Task: estimate the the study of a defect (r2SCAN+rVV10, against HSE06's band edges) result for the Ge_{As} defect in CdAsSe₂Br (space group C2/m, #12).
Answer: dopant formation energy at mid-gap 0.43 eV

Q: What does r2SCAN meta-GGA give for the (314̄) LaCoSi₃ surface (space group C2/m, #12) (non-spin-polarized)?
A: The work function is 3.7 eV.

Q: What does r2SCAN+rVV10 give for the (0001) surface of Cs3Na2CuAs2 (space group P63/mmc)?
A: The E_vac − E_VBM is 1.3 eV.

Q: What does r2SCANh give for Mg₁₂TcAs₅N₁₈ (space group Cm, #8)?
A: The calculated VBM–CBM gap is 1.8 eV.

Task: estimate the HSE06 hybrid DFT result for GeSi₁₅ (space group P1, #1).
Answer: formation energy per atom 0.0 eV atom⁻¹

Task: estimate the the study of a defect (r2SCAN, against HSE06's band edges, with one trapped carrier's self-interaction removed) result for the Mg_{Ga} defect in KNaGa₂O₄ (space group I4̄, #82).
Answer: ΔEf of the defect at midgap under optimal growth conditions for its formation 0.66 eV

Task: estimate the HSE06 hybrid DFT result for MgScO(BO₃) (space group Pmc2₁, #26).
Answer: calculated min. direct gap 5.38 eV

Q: What does HSE06 hybrid DFT give for La4Bi2MgO4 (space group Cmce)?
A: The calculated VBM–CBM gap is 0.8 eV.

Task: estimate the HSEsol result for ZnNiF₆ (space group R3̄, #148).
Answer: calculated min. direct gap 3.91 eV, mass density 4.48 g/cm³ and decomposition energy (negative if stable) -38 meV atom⁻¹

Task: estimate the r2SCAN meta-GGA result for TaW₂Au (space group P4/nmm, #129).
Answer: formation energy per atom 0.0 eV atom⁻¹

Q: What does r2SCAN meta-GGA give for GdBiTaV₅O₁₈ (space group P1, #1)?
A: The mass density is 4.42 g/cm³, the decomposition energy (negative if stable) is 76 meV atom⁻¹ and the cohesive energy Ec is 6.01 eV atom⁻¹.

Task: estimate the r2SCAN meta-GGA result for Sc₃Au₃Sb₄ (space group I4̄3d, #220).
Answer: B0 90 GPa

Q: What does HSE06 hybrid DFT give for Mg₅Zn₄O₉ (space group P3̄m1, #164)?
A: The calculated VBM–CBM gap is 4.6 eV.

Q: What does r2SCAN+U give for spinel MnIn₂O₄?
A: The shear modulus is 55 GPa and the E-modulus is 147 GPa.

Q: What does r2SCAN, harmonic give for Ba₂RhPd (space group P3̄m1, #164)?
A: The min ω_opt(Γ) (r2SCAN, < 0 if imaginary) is -30 1/cm, the highest Γ-point phonon frequency without LO-TO splitting (r2SCAN) is 161 1/cm, the r2SCAN frequency of the softest cell-doubling mode (imaginary shown as negative) is -18 1/cm, the r2SCAN most negative phonon frequency (0 if no imaginary modes) is -30 1/cm and the upper limit of the r2SCAN phonon spectrum is 162 1/cm.

Task: estimate the HSE06 hybrid DFT result for SrCaTeSe (space group R3m, #160).
Answer: calculated VBM–CBM gap 2.4 eV

Task: estimate the r2SCAN+rVV10 result for CsSc₂S₃ (space group P3̄m1, #164).
Answer: mass density 3.91 g/cm³, decomposition energy (negative if stable) 7 meV atom⁻¹, cohesive energy Ec 5.13 eV atom⁻¹ and N(EF) 0.29 per eV per atom

Q: What does r2SCAN meta-GGA give for Ra₂B₂O₅ (space group P2₁/c, #14)?
A: The shear modulus is 17 GPa and the E-modulus is 47 GPa.

Q: What does HSE06 hybrid DFT give for AuSc18Ga5O36 (space group P-1)?
A: The calculated E_gap with SO coupling is 3.07 eV, the mass density is 4.65 g/cm³ and the decomposition energy (negative if stable) is 39 meV atom⁻¹.

Task: estimate the r2SCAN+rVV10 result for Ag₄TiSnS₆ (space group P3, #143).
Answer: shear modulus 20 GPa and E-modulus 55 GPa

Task: estimate the r2SCAN meta-GGA result for Nb₂C (space group P3̄m1, #164).
Answer: formation energy per atom -0.6 eV atom⁻¹
When Nb2C (phase not stated) is measured, the formation enthalpy is -190 kJ/mol (298 K).

Task: estimate the RPBE result for the (100) K₆Bi₂O surface (space group C2/m, #12) (remark: on (100), next to K and O).
Answer: RPBE dissociative adsorption energy of H₂ (adjacent fragments) -0.69 eV

Task: estimate the HSE06 hybrid DFT result for BaGeN₂ (space group Cmce, #64).
Answer: calculated min. direct gap 3.47 eV and calculated E_gap with SO coupling 3.47 eV

Task: estimate the r2SCAN meta-GGA result for Li3FeN2 (space group Ibam).
Answer: mass density 3.16 g/cm³, decomposition energy (negative if stable) -75 meV atom⁻¹ and cohesive energy Ec 3.73 eV atom⁻¹

Task: estimate the RPBE result for the (110) surface of MgPdTe (space group F-43m) (slab: large).
Answer: H adsorption energy (RPBE) 0.06 eV, CO adsorption energy using the revised PBE functional of Hammer, Hansen and Nørskov -0.86 eV and DFT-RPBE adsorption energy of atomic hydrogen minus that of CO 0.92 eV

Q: What does the study of a defect in HSE06 (on r2SCAN's structures) give for the F_{O} defect in Sr(NO₃)₂ (space group Pa3̄, #205)?
A: The HSE06 donor transition level of the dopant below the conduction-band minimum is 3.73 eV, the EA − E_VBM of the defect (HSE06) is 2.68 eV and the distance of the deepest charge transition level from the closer band edge, calculated with HSE06 is 2.68 eV.

Q: What does HSE06 with spin-orbit coupling give for CuGa₂AsS₂ (space group I4̄m2, #119)?
A: The calculated VBM–CBM gap is 1.1 eV.

Q: What does r2SCAN meta-GGA give for the (110) K₂W₃S₄ surface (space group Pm3̄m, #221)?
A: The surface energy per unit area is 0.3 J/m^2.

Q: What does HSE06 hybrid DFT give for PdF2 (space group Pbcn)?
A: The formation energy per atom is -1.4 eV atom⁻¹.
In experiments on PdF2 (P42/mnm), the formation enthalpy is -495 kJ/mol (at 298 K, by solution calorimetry).

Q: What does HSE06 hybrid DFT give for ZnSBr₂ (space group R3m, #160)?
A: The calculated VBM–CBM gap is 3.6 eV.

Q: What does r2SCAN meta-GGA give for the (001) RbYTi₂O₆ surface (space group P4/mmm, #123)?
A: The surface energy per unit area is 0.3 J/m^2.

Q: What does an optimally tuned hybrid (PBE-based, with a spin-orbit correction) give for kesterite Cu₂BeSnS₄?
A: The calculated Eg,dir − Eg,fund (OT hybrid functional) is 0.00 eV.